Computed values

Nb2AlC (space group R-3m), -1.5% biaxial strain in the (0001) plane by PET-MAD-S 1.6 (machine-learned potential) => volume per atom 14.4 Å^3/atom
orthorhombic ordered Mg0.25Zn0.75S0.75Te0.25 (space group Pmn21, orthorhombic) by r2SCAN => effective mass of electrons 0.20 mₑ
tetragonal MgZr2Rh (space group P4mm, tetragonal), at 1.5 GPa by HSE06 => minimum optical phonon frequency ω_min at the Γ point (imaginary modes negative) 130.5 1/cm
TiRh2 (space group Cmmm), -0.5% biaxial strain in the (001) plane by HSE06 (remark: without LO-TO splitting) => maximum zone-center phonon frequency (no LO-TO splitting) 295 1/cm
tetragonal ordered MgSe0.2Te0.8 (space group I-4m2, tetragonal), -3% biaxial strain in the (001) plane by PBEsol => volume per atom 31.2 Å^3/atom
trigonal W2V4C5Si (space group P3m1, trigonal) by AM05 (remark: doubtful: it includes the strain energy of another functional's geometry) => formation energy per atom -0.19 eV/atom
tetragonal SrZrAg2 (space group P4/mmm, tetragonal) by LDA => N(E) within ~0.2 eV of EF 1.051 states/eV per atom, Fermi velocity averaged over the Fermi surface 2.735 10⁵ m/s
ZrO2 (space group P42/nmc), at 5 GPa by PBEsol => elastic constant C33 365.0 GPa, elastic constant C44 48.63 GPa, Poisson's ratio from the Hill-averaged bulk and shear moduli 0.315, longitudinal wave velocity of the polycrystalline aggregate 7.344 km s⁻¹, vt (polycrystal) 3.817 km s⁻¹, ΘD (elastic) 575.0 K; vs experiment: ZrO2 (P42/nmc) at ambient pressure: Poisson's ratio = 0.31 (298 K, partially stabilised with 3 mol% Y2O3); ZrO2 (phase not stated) at ambient pressure: longitudinal speed of sound = 7020 m/s (ceramic, sample density 5.70 g/cm3), transverse speed of sound = 3660 m/s, or 3.66 km/s (ceramic, sample density 5.70 g/cm3)
orthorhombic Cu2CdSiSe2Te2 (space group Fmm2, orthorhombic), on the lattice of Cu2ZnSiSe2Te2 by LDA => calculated minimum direct band gap 0.370 eV
In2AlGaP3As (space group Cm), -1% biaxial strain in the (010) plane by r2SCAN => minimum optical phonon frequency ω_min at the Γ point (imaginary modes negative) 66.37 1/cm, orientationally averaged electronic relative permittivity εr,∞ 9.301, directionally averaged long-wavelength refractive index 3.050
La2O3 (space group Pbcn) by r2SCAN+D3(BJ)+SOC => calculated minimum direct band gap 4.428 eV; vs experiment: La2O3 (C-form, Ia-3): optical gap = 5.6 eV (film, onset of strong absorption, UV absorption edge)
monoclinic MoBiAs (space group C2/m, monoclinic) by HSE06 => volume per atom 22.6 Å^3/atom
alpha-cristobalite GeO2 (space group P41212) by r2SCAN (remark: doubtful) => lattice thermal conductivity (κxx + κyy + κzz)/3 at 300 K 6.985 W m-1 K-1, lattice contribution to the c-axis thermal conductivity at 300 K 9.233 W m-1 K-1, average κL at 300 K (isotopically pure) 7.042 W m-1 K-1; vs experiment: GeO2 (P42/mnm): thermal conductivity = 52.9 W/(m K) (film, 1100 nm, along c, 300 K, time-domain thermoreflectance)
monoclinic Sn2In2Te5 (space group Cm, monoclinic) by PET-OMat-S (machine-learned potential) => formation energy per atom -0.25 eV/atom
Ba2CuZnAl2 (space group P-6m2) by r2SCAN => formation energy per atom -0.13 eV/atom
tetragonal HfNiGa (space group I4mm, tetragonal) by MACE-MPA-0 (machine-learned potential) => bulk modulus K 131 GPa